Calculated properties

| Compound | Space group | System | Method | Remark | Calculated minimum direct band gap [eV] | observed |
|---|---|---|---|---|---|---|
| monoclinic Bi$_3$SbSe$_2$Te$_4$ | Cm, No. 8 | (010) surface plane, film 4.3 angstroms in thickness | PBEsol | - | 1.134 | - |
| hexagonal La2O3 | P-3m1 | - | PBEsol0 | - | 6.144 | La2O3 (C-form, Ia-3): optical gap 5.6 eV (film, onset of strong absorption, UV absorption edge) |
| rhombohedral SnSb$_2$Te$_4$ | R-3m, No. 166 | two-dimensional crystal, 1L | rVV10 | - | 0.866 | - |
| akimotoite (MgSiO$_3$) | - | (0001) surface plane, film 18.3 angstroms in thickness | HSE06@PBE | - | 5.769 | bulk MgSiO3 (enstatite, Pbca): band gap 8.8 eV (300 K, normal-incidence specular reflectance) |
| cubic ZrPtSi | F-43m, No. 216 | (110) surface plane, film 10.7 angstroms in thickness | PBEsol | doubtful: the gap is so narrow that the bands may be crossed or inverted | 0.197 | - |
| monoclinic InSe | - | - | HSE06@PBE | - | 1.672 | InSe (layered): smallest direct gap 1.42 eV (optical) |
| orthorhombic Ga$_2$AlPAs$_2$ | Imm2, No. 44 | (010) surface plane, film 5.9 angstroms in thickness | HSE06@PBE | - | 1.320 | - |
| Sn2S3Se | Cm | sheet, 2 layers | HSE06@PBE | - | 1.827 | - |
| rhombohedral Sr$_2$OS | R-3m, No. 166 | (11-20) surface plane, film 7.9 angstroms in thickness | HSE06@PBE | - | 3.186 | - |
| wurtzite GaAs | P63mc | (11-20) surface, 8.1 Å film | r2SCAN | - | 1.940 | bulk GaAs (zincblende, F-43m): band gap 1.42 eV (297 K, earlier measurement quoted from literature) |
| orthorhombic ZnSiN$_2$ | - | (100) surface plane, film 7.9 angstroms in thickness | HSE06 | - | 3.252 | - |
| SnSSe | P3m1 | sheet, 2 layers | HSE03 | - | 1.741 | - |
| LiInO2 | I41/amd | (100) surface, 4.3 Å film | HSE06@PBE | - | 3.524 | - |
| NaAg2SbS4 | I-42m | (100) surface, 6.1 Å film | HSE06@PBE | - | 2.434 | - |
| rhombohedral InGaSeTe | R3m, No. 160 | two-dimensional crystal, 1L | HSE06@PBE | - | 2.435 | - |
| rhombohedral ordered AlP$_{0.5}$As$_{0.5}$ | R3m, No. 160 | (11-20) surface plane, film 3.9 angstroms in thickness | PBE0@PBE | - | 3.657 | - |